First-principles data

Crystal, Space group, System, lab value, Functional, Remark, Result
RuAl3, C2/c, -, -, PET-OMAD-S (machine-learned potential), -, V/N 15 Å³ per atom
Ti3Ge5As, C2, -, -, PET-MAD-S 1.6 (machine-learned potential), -, V/N 16 Å³ per atom
CaZn2SeO6, R3, -, -, RPA@r2SCAN, -, formation energy per atom -1.6 eV/atom
Rb5AuI4, I4/mmm, "(001) biaxial strain, ε = +1%", -, DFT-r2SCAN, -, a 5.239 Å; lattice constant c 36.52 Å; density 3.750 g/cc; ⟨d_NN⟩ 3.623 Å; minimum first-shell distance around I 3.620 Å; largest I–ligand distance in the first coordination shell 3.723 Å
beta-strontium carbodiimide, -, at a pressure of 8 GPa, -, DFT (LDA), -, m_e* 0.56 m_0
4H-zinc monosulfide, -, at a pressure of 7.5 GPa, "ZnS (4-layer polytype, P63mc) at ambient pressure: volume 19.81 Å³/atom (diffraction)", PET-OMat-S (machine-learned potential), -, V/N 18 Å³ per atom
Mg2HgI4, R-3m, -, -, vdW-DF2, without LO-TO splitting, ω_max(Γ) 261 cm-1
LiBaSF, P4/nmm, -, -, r2SCAN+D4, -, formation energy per atom -2.8 eV/atom
HSF, P212121, -, -, SCAN+rVV10, doubtful: it relaxed to a cell whose proportions differ from the given one's by over 8%, V/N 12 Å³ per atom
In2Ga2Se2STe, Cm, -, -, rVV10, -, shear modulus (VRH average) 14.89 GPa; isotropic Young's modulus in the Voigt–Reuss–Hill (VRH) scheme 38.13 GPa; Γ-point frequency of the computational cell's topmost phonon branch 272.2 cm-1; energy relative to the composition-weighted average of In2Ga2Se3Te and In2Ga2S3Te in their Cm forms 9.357 meV/atom; Voigt-Reuss-Hill Poisson ratio ν_VRH 0.281
HfSiC2, Pmc21, "-3.6% biaxial strain in the (001) plane, other dimensions held", -, B3LYP, -, computed minimum vertical band gap 1.344 eV
Y2CoAl3, Cm, -, -, N12, -, formation energy per atom -0.5 eV/atom
ZnSiPBi, I212121, -, -, DFT-r2SCAN, -, formation energy per atom 0.0 eV/atom
Cs2SnH6, Fm-3m, -, -, DFT-HSE06, doubtful: it includes the strain energy of another functional's geometry, formation energy per atom 0.0 eV/atom
TiHg2Cu3, P-3m1, -, -, DFT (LDA), doubtful: it includes the strain energy of another functional's geometry, formation energy per atom 0.0 eV/atom
Pt4CuAl3, P4/mmm, -, -, optB86b-vdW, -, V/N 14 Å³ per atom
ZnGePAs, Cc, -, -, DFT-r2SCAN, -, formation energy per atom -0.3 eV/atom
HfZr4Se10, P-3m1, -, -, r2SCAN+rVV10, -, formation energy per atom -1.6 eV/atom
chalcopyrite copper aluminium disulphide, I-42d, "(110) biaxial strain, ε = +3%", unstrained CuAlS2 (I-42d): volume 18.38 Å³/atom (diffraction), PET-OMAD-S (machine-learned potential), -, V/N 19 Å³ per atom
Zr3AlC, Pm-3m, -, -, PET-MAD-S 1.6 (machine-learned potential), -, longitudinal acoustic velocity (polycrystalline average) 6.560 km s⁻¹; polycrystalline shear wave velocity 3.886 km s⁻¹; θ_D^el 484.4 K
Zr2NbC, P-6m2, -, -, DFT-r2SCAN, -, density 6.809 g/cc; ⟨d_NN⟩ 2.474 Å; a 3.203 Å; lattice constant c 15.77 Å; average of the 3 shortest interatomic distances from the Nb site 2.206 Å
K2InH5, P4/mmm, -, -, HISS, -, computed energy gap 2.6 eV
LaPdP, P-6m2, -, -, DFT-r2SCAN, -, computed energy gap 0.0 eV
VCrC, P3m1, -, -, DFT-PBEsol, without LO-TO splitting, ω_max(Γ) 724 cm-1
Ti2Nb2SeS, Imma, -, -, r2SCAN+SOC, -, electronic density of states near the Fermi level (within about 0.4 eV) 0.589 states/eV per atom
CoSnSi, P21/m, -, -, DFT-PBEsol, -, formation energy per atom -0.3 eV/atom
Bi2Se2IBr, Pm, -, -, HSE06+D3, -, minimum first-shell distance around I 3.228 Å; largest I–ligand distance in the first coordination shell 3.302 Å
bismuth oxytelluride, I4/mmm, -, -, LAK, -, V/N 21 Å³ per atom
Li2MgIn, Fm-3m, -, -, HSE12s, -, electronic density of states near the Fermi level (within about 0.2 eV) 0.267 states/eV per atom; average Fermi velocity 11.50 10⁵ m/s
Hf2TiSe6, R-3, "(0001) biaxial strain, ε = +1.5%", -, DFT (LDA), doubtful: the gap is so narrow that the bands may be crossed or inverted, computed minimum vertical band gap 0.489 eV
Zn3SSeTe, Cm, shear strain of +1.12% between the [001] and [010] directions, -, DFT-r2SCAN, -, static ε_r 10
CdZnSeTe, R3m, +0.8% biaxial strain in the (10-10) plane, -, SCAN+rVV10, -, V/N 28 Å³ per atom